r2SCAN run on Pt3Pd [I4/mmm], +3% biaxial strain in the (001) plane finished: unit-cell parameter a = 4.057 Å, c = 7.462 Å, density ρ = 18.71 g/cm^3, mean nearest-neighbour distance = 2.756 Å, d_min(Pd–first shell) = 2.756 Å, maximum first-shell bond length around palladium = 2.868 Å
r2SCAN+rVV10 run on CaGe2AsP [P2/m] finished: isotropic shear modulus μ (Hill approximation) = 46.52 GPa, Young's modulus (Voigt–Reuss–Hill average) = 110.2 GPa, highest Gamma-point phonon wavenumber of the calculated cell = 292.6 cm-1, mixing enthalpy with respect to R-3m CaGe2P2 and R-3m CaGe2As2 = 4.501 meV atom⁻¹, VRH Poisson's ratio = 0.184
r2SCAN run on TiRuNiAl [F-43m] finished: mean magnitude of the group velocity on the Fermi surface = 3.359 10⁵ m/s
HSE06+D3(BJ) run on TeSe2 [C2/m], +2% uniaxial strain along [001] finished: average volume per atom = 25.7 Å^3/atom
PBEsol run on Ag2CdVTe4 [I-42m], -1.5% uniaxial strain along [001] (remark: without LO-TO splitting) finished: maximum zone-center phonon frequency (no LO-TO splitting) = 273 cm-1
LDA run on L12 NbRh3, -3% biaxial strain in the (111) plane (remark: without LO-TO splitting) finished: maximum zone-center phonon frequency (no LO-TO splitting) = 276 cm-1
vdW-DF3-opt1 run on KAlSbH [R3m], -1% biaxial strain in the (0001) plane finished: average volume per atom = 24.8 Å^3/atom
r2SCAN+D3(BJ)-ATM run on KGeTaO5 [C2/c] finished: electron effective mass m* = 0.72 m₀
r2SCAN+D3(BJ) run on Pt3Se4Te2 [P3m1], at 0.5 GPa finished: lowest optical-branch frequency at the BZ center (negative for an imaginary mode) = 32.33 cm-1
PET-OMat-S (machine-learned potential) run on Ti2Ag2NiCuZn2 [P-4m2] finished: ΔEf = -0.09 eV per atom
r2SCAN run on Cu4MnSe4 [I-42m], at 4 GPa finished: lowest optical-branch frequency at the BZ center (negative for an imaginary mode) = 62.12 cm-1
PBEsol run on Cu2ZnGeSe4 [I-4] finished: elastic stiffness constant C44 = 40.36 GPa, VRH Poisson's ratio = 0.315, longitudinal wave velocity of the polycrystalline aggregate = 4.398 km/s, polycrystalline transverse sound velocity = 2.287 km/s, Debye temperature derived from elastic moduli = 274.5 K [lab value: Cu2ZnGeSe4 (I-42m): Debye temperature 260 K (polycrystal, from elastic constants, from ultrasonic pulse-echo speeds of sound)]